Formula  Space group  System  Functional  Remark  Result  experiment
Zn3Mg3SSe5  Cm  (001)-plane biaxial strain: +2.25%  r²SCAN  -  lattice constant a 7.193 Å; lattice constant b 12.46 Å; lattice constant c 6.992 Å; density 3.925 g/cm³; mean distance to the nearest neighbour 2.476 Å; shortest distance from Zn to its first shell of neighbours 2.424 Å  -
NiPtFe2  Pmmm  (010)-plane biaxial strain: +1.6%  PBEsol  -  lattice constant a 2.651 Å; lattice constant b 3.554 Å; lattice constant c 5.230 Å; density 12.32 g/cm³; mean distance to the nearest neighbour 2.497 Å; shortest distance from Pt to its first shell of neighbours 2.615 Å  -
Ga3AsSb2  P3m1  -  rVV10  -  computed band gap 0.00 eV  -
Al3AsSb2  P3m1  (11-20)-plane biaxial strain: +1.5%  PBE  without LO-TO splitting  highest zone-center phonon frequency 334 cm-1  -
Al3Hf3C5  P6_3/mmc  4 GPa  PBE  -  density of states within about 0.4 eV of the Fermi level 0.082 states/eV per atom  -
Pb3Ge2Si  P3m1  -  MS2  -  density of states within about 0.2 eV of the Fermi level 0.141 states/eV per atom  -
α-Si3N4  P31c  uniaxially strained by -2.4% along [11-20], zero transverse strain  HSE06@PBE  -  computed smallest direct gap 6.284 eV  unstrained Si3N4 (P31c): optical gap = 5.6 eV (powder, diffuse reflectance edge)
FeRuBi2O6  R3  -  PBE  doubtful  spin polarisation near the Fermi level 28.65 %  -
Sc3InN4  C2/m  -  PET-OMat-S+D3(BJ) (machine-learned potential)  -  volume 11.6 Å³/atom  -
half-Heusler SnCuMg  -  -  PW91  -  formation energy -0.20 eV/atom  -
cubic perovskite ZnRbF3  -  -  r2SCAN+D3(BJ)  -  lowest optical phonon at the zone centre (negative if imaginary) 127.5 cm⁻¹; mean electronic relative permittivity 2.402; long-wavelength refractive index (mean over directions) 1.550; birefringence (extraordinary less ordinary index) 0.000  refractive index = 1.508 (powder, at 589 nm, grain immersion)
NbW3S7Se  P3m1  -  rev-vdW-DF2  -  formation energy -0.96 eV/atom  -
AlGa2AsSb2  Imm2  (001)-plane biaxial strain: -1%  LDA  doubtful: the gap is so narrow that the bands may be crossed or inverted  computed band gap 0.10 eV  -
HfTaNb2C4  Cmmm  at 1.5 GPa  PBE  -  volume 11.5 Å³/atom  -
Mg7Li  P-6m2  -  PBEsol  -  lowest optical phonon at the zone centre (negative if imaginary) 101.7 cm⁻¹  -
Bi2As2Se3TeS2  -  sheet, on the lattice of Bi2Sb2Se3TeS2  PBE  -  ionization energy 5.61 eV  -
BiSbS3  Cm  -  HSE06@PBE  -  computed band gap 1.03 eV  -
cubic perovskite TaKO3  -  (001)-plane biaxial strain: -3.6%  PBEsol  -  mean electron effective mass 0.37 m_e  unstrained TaKO3 (perovskite, Pm-3m): electron mass = 0.8 m_e (density-of-states, Seebeck coefficient)
Zr2GeSi3  C2  -  r²SCAN  -  density 5.540 g/cm³; mean distance to the nearest neighbour 2.673 Å; lattice constant a 5.144 Å; lattice constant b 8.770 Å; lattice constant c 5.186 Å; β of the conventional cell 119.6 °  -
FeSe  P6_3mc  -  PET-OMat-S (machine-learned potential)  not the ground state  elastic Debye temperature 101.7 K  FeSe (P4/nmm): Debye temperature = 200 K (roughly, from the speeds of sound, on a single crystal)
Ga3InN4  Pm  -  PBE  -  hole mass (harmonic mean over directions) 0.298 m_e  -
2H-SiC  -  -  PBEsol  -  lowest optical phonon at the zone centre (negative if imaginary) 253.3 cm⁻¹; mean electronic relative permittivity 7.157; long-wavelength refractive index (mean over directions) 2.675; birefringence (extraordinary less ordinary index) 0.071  electronic permittivity = 6.84 (along c, long-wavelength limit of Cauchy fit to measured indices), refractive index = 2.6686 (2H, at 500 nm); SiC (moissanite, P63mc): size of the birefringence = 0.043 (synthetic)
CuAu-ordered AlGaAs2  P-4m2  (001)-plane biaxial strain: +2%  PBEsol  without LO-TO splitting  highest zone-center phonon frequency 355 cm-1  -
SnAl2BaO6  R32  4.5 GPa  PBEsol  doubtful: the gap is so narrow that the bands may be inverted  mean electron effective mass 0.17 m_e  -